* W₄S₃Se₅ (No. 156), (0001)-plane biaxial strain: +1%: revTPSS hole mass (harmonic mean over directions) 0.765 m_e
* cesium tantalum sulfide CsTaS₃ (No. 186), (0001)-plane biaxial strain: +2%: rev-vdW-DF2 calculated band gap 0.51 eV
* hafnium zirconium oxide HfZrO₄ (No. 115), (001)-plane biaxial strain: +3%: PET-OMat-S+D3(BJ) (machine-learned potential) energy relative to the unstrained cell 33.85 meV/atom, mean in-plane stress, positive in tension 15.38 GPa
* cadmium zinc sulfide CdZn₃S₄ (No. 156), ε_[0001] = +1.6%, uniaxial: DFT (PBE) lattice constant a 3.903 Å, lattice constant c 13.17 Å, density 4.173 g/cm³, mean distance to the nearest neighbour 2.392 Å, shortest distance from Cd to its first shell of neighbours 2.510 Å, longest distance from Cd to its first shell of neighbours 2.571 Å
* zirconium vanadium carbide Zr₃VC₄ (No. 221), (110)-plane biaxial strain: +1%: WC density of states within about 0.2 eV of the Fermi level 0.359 states/eV per atom
* SnPbPSb (No. 160): DFT (PBE) formation energy 0.19 eV/atom
* ilmenite-type TiCdO₃, (0001)-plane biaxial strain: -2%: DFT (PBEsol) lowest optical phonon at the zone centre (negative if imaginary) 113.2 cm⁻¹, mean electronic relative permittivity 5.738, long-wavelength refractive index (mean over directions) 2.396, birefringence (extraordinary less ordinary index) -0.107
* Mo2S3Se (P3m1), +3% uniaxial strain along [1-100]: MACE-MPA-0+D3(BJ) (machine-learned potential) lowest optical phonon at the zone centre (negative if imaginary) 22.04 cm⁻¹
* zinc telluride ZnTe: BLYP+D3 volume 29.7 Å³/atom [measured: volume 28.22 Å³/atom (diffraction)]
* CdMg5Se6 (P3m1): DFT (PBEsol) formation energy -1.11 eV/atom
* NbRu3O8 (Cmmm): SCAN (remark: doubtful: it includes the strain energy of another functional's geometry) formation energy -1.62 eV/atom
* Ge₂Sn₂S₃Se (No. 6): DFT (PBEsol) volume 22.3 Å³/atom
* CsLiCrO4 (F-43m): r2SCAN meta-GGA lowest optical phonon at the zone centre (negative if imaginary) -37.65 cm⁻¹
* HfGeZr2Se8 (P-42m): PBE0@PBE calculated smallest direct gap 2.066 eV
* Ge2Ga2S5 (P-3m1): MS2 (remark: doubtful: it includes the strain energy of another functional's geometry) formation energy -0.41 eV/atom
* yttrium aluminum oxide YAlO₃ (No. 167), -3.6% [0001] uniaxial strain, lateral dimensions fixed: DFT-LDA calculated smallest direct gap 4.931 eV